## Sc<sub>2</sub>Ti<sub>3</sub>Sn<sub>3</sub> (P6<sub>3</sub>/mcm)
DFT (r2SCAN) results
bulk modulus K: 85 GPa

## ErGa (Cmcm)
r2SCAN+rVV10 results
bulk modulus K: 79 GPa

## PdSn<sub>2</sub>O<sub>6</sub> (P4<sub>2</sub>/mnm)
DFT (r2SCAN) results
bulk modulus K: 213 GPa

## Li3GeSb3Te7 (R3)
DFT (r2SCAN) results
bulk modulus K: 25 GPa

## ZrSe<sub>2</sub>S (P2<sub>1</sub>/m)
r2SCAN+rVV10 results
bulk modulus K: 41 GPa

## ZnB2Se4 (Pc)
r2SCAN+rVV10 results
bulk modulus K: 70 GPa

## Ir3Sn3Ge4 (Im-3m)
DFT (r2SCAN) results
bulk modulus K: 144 GPa

## NaVW<sub>2</sub>S<sub>6</sub> (P6<sub>3</sub>/mcm)
r2SCAN+rVV10 results
bulk modulus K: 54 GPa

## MoTeSe (P-3m1)
r2SCAN+rVV10 results
bulk modulus K: 44 GPa

## Rh<sub>2</sub>Zr<sub>2</sub>O<sub>7</sub> (Fd-3m)
DFT (r2SCAN) results
bulk modulus K: 255 GPa

## BaCu<sub>2</sub>SiTe<sub>4</sub> (P3<sub>1</sub>21)
r2SCAN+rVV10 results
bulk modulus K: 41 GPa

## MgGeAs<sub>2</sub> (I-42d)
DFT (r2SCAN) results
bulk modulus K: 60 GPa

## L12 Mn<sub>3</sub>Sb (Pm-3m)
DFT (r2SCAN) results
bulk modulus K: 70 GPa

## Li<sub>3</sub>BeGeP<sub>3</sub> (Cm)
DFT (r2SCAN) results
bulk modulus K: 46 GPa

## SrMg(TeO<sub>3</sub>)<sub>2</sub> (Pnma)
DFT (r2SCAN) results
bulk modulus K: 32 GPa

## CaB<sub>2</sub>C<sub>14</sub> (Cmm2)
DFT (r2SCAN) results
bulk modulus K: 102 GPa

## Ag<sub>2</sub>PS<sub>3</sub> (P2<sub>1</sub>/c)
DFT (r2SCAN) results
bulk modulus K: 32 GPa

## Mg<sub>3</sub>GeSe<sub>4</sub> (Cmmm)
DFT (r2SCAN) results
bulk modulus K: 65 GPa

## Th2Si (I4/mcm)
DFT (r2SCAN) results
bulk modulus K: 82 GPa

## hexagonal HgO
r2SCAN+D4 results
bulk modulus K: 40 GPa
observed: HgO (Pnma): bulk modulus = 44 GPa (powder, high-pressure X-ray diffraction)

## Y<sub>3</sub>SbTe<sub>2</sub> (Immm)
r2SCAN+rVV10 results
bulk modulus K: 66 GPa

## Zn<sub>2</sub>BeSe<sub>3</sub> (Imm2)
r2SCAN+rVV10 results
bulk modulus K: 72 GPa

## Be<sub>2</sub>AlF<sub>7</sub> (C2)
DFT (r2SCAN) results
bulk modulus K: 75 GPa

## V2SiO4 (Pnma)
r2SCAN+U results
bulk modulus K: 143 GPa

## Co3BeSi4 (R-3m)
DFT (r2SCAN) results
bulk modulus K: 201 GPa

## LiY<sub>6</sub>Al<sub>3</sub>S<sub>14</sub> (P3)
r2SCAN+rVV10 results
bulk modulus K: 69 GPa

## GdRuBe<sub>2</sub>B<sub>2</sub> (Pbam)
DFT (r2SCAN) results
bulk modulus K: 166 GPa

## Ba<sub>4</sub>IrO<sub>6</sub> (R-3c)
DFT (r2SCAN) results
bulk modulus K: 88 GPa

## HgAu2O4 (I41/a)
r2SCAN+rVV10 results
bulk modulus K: 122 GPa

## BaCr5S8 (C2/m)
DFT (r2SCAN) results
bulk modulus K: 71 GPa

## RaBa<sub>2</sub>SrCe<sub>4</sub>As<sub>8</sub> (C2/m)
DFT (r2SCAN) results
bulk modulus K: 56 GPa

## Zn10Ni3O16 (C2/m)
DFT (r2SCAN) results
bulk modulus K: 157 GPa